AlCa₄Ni₄ (No. 12), (010) biaxial strain, ε = -0.75%
functional: DFT (r2SCAN)
cell parameter a: 10.52 Å
length of lattice vector b: 4.124 Å
lattice constant c: 8.829 Å
mass density: 3.856 g/cc
average distance from each atom to its closest neighbor: 2.585 Å
shortest Ni–neighbor distance in the first coordination shell: 2.295 Å

GeSiTi (No. 38), (010) biaxial strain, ε = -0.75%
functional: hybrid DFT (HSE06)
atomic volume: 14.8 A^3/atom

Co₂Ni₃Si₁₀ (No. 71), (001) biaxial strain, ε = +2.4%
functional: MACE-MPA-0 (machine-learned potential)
energy difference ΔE with respect to the unstrained lattice: 12.27 meV atom⁻¹
average in-plane stress (σ_xx + σ_yy)/2 (tensile > 0): 5.824 GPa

AgSe2O5 (C2/c), -3% biaxial strain in the (001) plane
functional: r2SCAN+D3(BJ)
calculated electronic band gap: 0.00 eV

Pd2AuAgSn4 (P-3m1)
functional: hybrid DFT (HSE06)
formation energy from the elements: -0.35 eV/atom

GeLa₂Lu₂OSi (No. 63)
functional: DFT (PBEsol)
mean density of states in a window of roughly ±0.4 eV centred on E_F: 0.725 states/eV per atom
total energy with respect to the I4mm-ordered phase: 0.610 meV atom⁻¹

W3VSe8 (P-6m2)
functional: HSE06+D3(BJ)
largest atomic spin magnetic moment: 1.262 μ_B

FeLa₂P₃Rh₄ (No. 115)
functional: AM05
remark: doubtful: it includes the strain energy of another functional's geometry
formation energy from the elements: -0.99 eV/atom

AlAs₂In₂P (No. 156), at 3 GPa
functional: hybrid DFT (HSE06)
cell parameter a: 4.104 Å
lattice constant c: 20.19 Å
mass density: 4.932 g/cc
average distance from each atom to its closest neighbor: 2.482 Å
shortest Al–neighbor distance in the first coordination shell: 2.416 Å
d_max from Al to its first coordination shell: 2.478 Å

Cd₇S₂Se₂Te₃ (No. 166)
functional: DFT (PBEsol)
mean density of states in a window of roughly ±0.4 eV centred on E_F: 0.251 states/eV per atom

BaIn₆Si₂ (No. 123)
functional: DFT (r2SCAN)
atomic volume: 26.0 A^3/atom

Al₂Ca₂S₅ (No. 164), with the lattice vectors of Ca₂Al₂Se₅
functional: rSCAN
conduction-band effective mass: 0.32 mₑ

GeO₄W (No. 52), (001) biaxial strain, ε = -1%
functional: DFT (r2SCAN)
cell parameter a: 5.491 Å
length of lattice vector b: 11.30 Å
lattice constant c: 5.024 Å
mass density: 6.826 g/cc
average distance from each atom to its closest neighbor: 1.864 Å
shortest W–neighbor distance in the first coordination shell: 1.809 Å

NbSbZr₂ (No. 123)
functional: DFT (PBEsol)
atomic volume: 20.4 A^3/atom

Pb2SnS3 (Immm), started as Imm2
functional: DFT (r2SCAN)
atomic volume: 26.0 A^3/atom

Hg₆SSe₆Sn₂Te (No. 44)
functional: DFT (r2SCAN)
mean density of states in a window of roughly ±0.4 eV centred on E_F: 0.275 states/eV per atom

Cd₃I₃Sb (No. 6)
functional: DFT (PBEsol)
calculated E_g^dir: 0.724 eV

AsGa₅P₂Sb₂ (No. 119), (001) biaxial strain, ε = -2%
functional: r2SCAN+rVV10
calculated E_g^dir: 0.670 eV

Cd₂SSe₄Zn₃ (No. 160)
functional: DFT (PBEsol)
formation energy from the elements: -0.62 eV/atom

Al₂Se₄Zn (No. 166)
functional: rev-vdW-DF2
atomic volume: 23.7 A^3/atom
measured: Al2Se4Zn (I-4): volume = 23.58 Å³/atom (diffraction)

Hf₂S₁₀SnTi₂ (No. 12), (100) biaxial strain, ε = +1.6%
functional: r2SCAN+D3(BJ)
atomic volume: 21.7 A^3/atom

stannite-type CdCu₂SiTe₄, (110) biaxial strain, ε = +1.2%
functional: hybrid DFT (HSE06)
calculated E_g^dir: 1.206 eV
harmonic mean of the directional hole effective masses: 0.244 mₑ
energy difference ΔE with respect to the unstrained lattice: 2.321 meV atom⁻¹
average in-plane stress (σ_xx + σ_yy)/2 (tensile > 0): 1.253 GPa

AlCHf₂ (No. 194), with the lattice vectors of Ta₂AlC
functional: DFT (r2SCAN)
B_0: 248 GPa

Co₄CuTi (No. 216)
functional: rev-vdW-DF2
net spin moment: 0.64 μB/atom